Calculations on Zr5In (Cmmm) with PET-OMat-S (machine-learned potential) yield a ΔEf of -0.15 eV/atom. Calculations on Hf₄Ti₄BiAsSb₂ (Amm2, no. 38) with DFT-r2SCAN yield a ΔEf of -0.55 eV/atom. Calculations on MAX-phase V₂GeC with r2SCAN+SOC yield a ΔEf of -0.57 eV/atom. With MACE-MPA-0 (machine-learned potential), we obtain for PbCdSn2Te4 (P2/m) a ΔEf of -0.34 eV/atom. Calculations on BaH₄O₂BrCl (Cm, no. 8) with MACE-MPA-0 (machine-learned potential) yield a ΔEf of -1.62 eV/atom. Calculations on YPt₄Ag (F4̄3m, no. 216) with DFT-PBEsol yield a ΔEf of -0.70 eV/atom. With r2SCAN+SOC, we obtain for Ga4AlN4Sb (Imm2) (remark: doubtful: it includes the strain energy of another functional's geometry) a ΔEf of -0.36 eV/atom. Calculations on CrB-type SrSi (Cmcm) with RPA@r2SCAN yield a ΔEf of -0.50 eV/atom. Experiment gives SrSi (Cmcm) a formation enthalpy of -103.4 kJ/mol, or -0.5358 eV/atom (powder, 298 K, Knudsen effusion mass spectrometry and weight loss). With PET-OMat-S (machine-learned potential), we obtain for Ta₂Nb₂Pt (Cm, no. 8) a ΔEf of -0.26 eV/atom. Calculations on Ta₃MnRh₄ (I4/mmm, no. 139) with DFT-PBEsol yield a ΔEf of -0.41 eV/atom. Calculations on LaSb₂O₄I (P4/mmm, no. 123) with DFT-r2SCAN yield a ΔEf of -2.02 eV/atom. Calculations on Cd₄ZnO₅ (I4, no. 79) with DFT-r2SCAN yield a ΔEf of -1.28 eV/atom. With SevenNet-l3i5 (machine-learned potential), we obtain for CaRhSi5 (P4/mmm) a ΔEf of -0.18 eV/atom. With DFT-PBEsol, we obtain for MnCoPtNi (Pmmm, no. 47) a ΔEf of -0.13 eV/atom. With MACE-MPA-0 (machine-learned potential), we obtain for InSb₂GaAlAs₅ (Cm, no. 8) a ΔEf of -0.06 eV/atom. Calculations on CsBiN (C2/m, no. 12) with DFT-HSE06 (remark: doubtful: it relaxed to a cell whose proportions differ from the given one's by over 8%) yield a ΔEf of -0.22 eV/atom. With RPA@r2SCAN, we obtain for PdIn₂ (R3̄m, no. 166) (remark: doubtful: it includes the strain energy of another functional's geometry) a ΔEf of -0.27 eV/atom. Calculations on WSi5C6 (P3m1) with AM05 yield a ΔEf of -0.05 eV/atom. Calculations on CdHe₂TiF₆ (Fm3̄m, no. 225) with SevenNet-l3i5 (machine-learned potential) yield a ΔEf of -2.38 eV/atom. With PET-MAD-S 1.6 (machine-learned potential), we obtain for Al3GaN2AsSb (Pmm2) a ΔEf of -0.51 eV/atom. Calculations on Hf₂Au₃Li (P4mm, no. 99) with DFT-HSE06 (remark: doubtful: it includes the strain energy of another functional's geometry) yield a ΔEf of -0.40 eV/atom. With SCAN+rVV10, we obtain for CdSnGeZnO4 (Pm) a ΔEf of -1.32 eV/atom. Calculations on K₂CaZnF₆ (Fm3̄m, no. 225) with BEEF-vdW yield a ΔEf of -3.15 eV/atom. With DFT-HSE06, we obtain for HfTiNbCu (P4mm, no. 99) a ΔEf of 0.05 eV/atom. With DFT (LDA), we obtain for Co3AgC (Pm-3m) a ΔEf of 0.20 eV/atom. Calculations on Rb₂ThPbS₄ (P2/m, no. 10) with r2SCAN+SOC yield a ΔEf of -1.63 eV/atom. Calculations on TaRhNiMn (I4̄m2, no. 119) with optB88-vdW (remark: doubtful: it includes the strain energy of another functional's geometry) yield a ΔEf of -0.29 eV/atom. With DFT (LDA), we obtain for Ba2LuPO6 (Fm-3m) a ΔEf of -3.25 eV/atom. With DFT-r2SCAN, we obtain for MgCu3In2 (P-3m1) a ΔEf of -0.01 eV/atom. Calculations on Nb2TiSiC4 (P3m1) with RPA@r2SCAN yield a ΔEf of 0.02 eV/atom. With DFT-HSE06, we obtain for BaCaAu₂P₂ (P3̄m1, no. 164) a ΔEf of -0.96 eV/atom. With PET-MAD-S 1.6 (machine-learned potential), we obtain for In₄AsSb₃ (Amm2, no. 38) a ΔEf of -0.26 eV/atom.